First-principles data

When rhombohedral TeCl [#166] is calculated with r2SCAN, the ion-clamped dielectric constant is 11.86.

When rhombohedral sodium calcium antimonide (Na$_{4}$CaSb$_{2}$) [#166] is calculated with r2SCAN, the ion-clamped dielectric constant is 7.76.

We ran r2SCAN+rVV10 on YIrC [P4/mmm] and found that its formation energy from the elements is -0.6 eV/atom.

When tetragonal titanium copper hydride (Ti$_{2}$CuH$_{2}$) [#139] is calculated with r2SCAN, the atomic volume is 10 A^3/atom.

We ran r2SCAN+rVV10 on Sr2OsH6 [Fm-3m] and found that its theoretical density is 5.67 g/cc, its signed distance to the hull of all other phases (positive above) is -181 meV/atom and its atomisation energy per atom is 3.64 eV/atom.

When tetragonal rubidium gallium oxide (RbGaO$_{2}$) [#122] is calculated with r2SCAN, the calculated energy gap is 3.8 eV.

When rhombohedral YBi(BO$_{3}$)$_{2}$ [#155] is calculated with HSE06, the calculated smallest direct gap is 5.22 eV.

Experiment gives Zr2Te4O11Cl2 (P-1) a volume of 16.95 Å³/atom (100 K, diffraction). We ran r2SCAN+rVV10 on triclinic Zr$_{2}$Te$_{4}$O$_{11}$Cl$_{2}$ [#2] and found that its atomic volume is 17 A^3/atom.

We ran r2SCAN, of the electrons alone, at long wavelengths on orthorhombic calcium titanium arsenide (Ca$_{5}$Ti$_{2}$As$_{6}$) [#55] and found that its n is 3.078 and its optical birefringence is 0.183.

When orthorhombic Na$_{4}$Si$_{5}$O$_{12}$ [#46] is calculated with r2SCAN+rVV10 (remark: without LO-TO splitting), the ω$_{max}$(Γ) is 1256 cm-1.

We ran r2SCAN+rVV10 on rhombohedral calcium silver cadmium chloride (CaAg$_{2}$CdCl$_{6}$) [#148] and found that its formation energy from the elements is -1.5 eV/atom.

When zinc blende HgSe is calculated with PBEsol, the magnetic moment is 0.0 μ_B/atom.

We ran r2SCAN+rVV10 on cubic rubidium copper rhodium bromide (Rb$_{2}$CuRhBr$_{6}$) [#225] and found that its magnetic moment is 0.0 μ_B/atom.

We ran r2SCAN on hexagonal niobium gold boride (Nb$_{3}$AuB$_{4}$) [#187] and found that its theoretical density is 9.34 g/cc, its signed distance to the hull of all other phases (positive above) is 97 meV/atom and its N(E$_{F}$) is 0.47 per eV per atom.

When RhIrI4Cl2 [C2] is calculated with r2SCAN+rVV10, the frequency of the softest optical mode at the Brillouin-zone center is 58 cm-1 and the maximum zone-center phonon frequency with LO-TO splitting is 288 cm-1.

When monoclinic calcium palladium titanium oxide (Ca$_{2}$PdTiO$_{6}$) [#11] is calculated with r2SCAN, the total (electronic + ionic) dielectric constant is 56.